DFT results

cubic Laves phase GdPt2; r²SCAN; volume 18.9 Å^3/atom [lab value: volume = 18.54 Å³/atom (diffraction)]
Ta2RuAu (I4/mmm); r²SCAN; volume 16.3 Å^3/atom
monoclinic Sr7CaMn3Ti5O24 (Cm, No. 8); r2SCAN+U; volume 11.5 Å^3/atom
cubic calcium yttrium sulfide (CaY6S8) (Fm-3m, No. 225); r²SCAN; volume 22.5 Å^3/atom
Cu3(PO4)2 (P21/c); r2SCAN+U; volume 10.5 Å^3/atom [lab value: Cu3(PO4)2 (P-1): volume = 10.82 Å³/atom (diffraction)]
PrFe2Ga8 (Pbam); r²SCAN; volume 16.5 Å^3/atom
ScRh4CuGa2 (P4/mmm); r²SCAN; volume 13.9 Å^3/atom
monoclinic mercury chromium fluoride (HgCrF5) (C2/c, No. 15); r2SCAN+U; volume 14.0 Å^3/atom
rhombohedral Sr-La-Ru compound SrLa2Ru (R-3m, No. 166); r²SCAN; volume 38.5 Å^3/atom
orthorhombic neodymium rhenium carbide (Nd2ReC2) (Pnma, No. 62); r²SCAN; volume 18.3 Å^3/atom
monoclinic calcium vanadium fluoride (CaVF6) (C2/m, No. 12); r2SCAN+U; volume 16.1 Å^3/atom
orthorhombic Mg-Cu-Zn compound Mg3CuZn2 (Cmmm, No. 65); r²SCAN; volume 16.6 Å^3/atom
RbSnCl2F (P21/m); r2SCAN+rVV10; volume 25.4 Å^3/atom
tetragonal calcium rhodium iridium silicide (CaRhIrSi2) (I-4m2, No. 119); r²SCAN; volume 16.6 Å^3/atom
Cs2Pm2PuS6 (C2/m); r2SCAN+rVV10; volume 32.3 Å^3/atom
tetragonal NpOCl4 (I4/m, No. 87); r2SCAN+rVV10; volume 25.9 Å^3/atom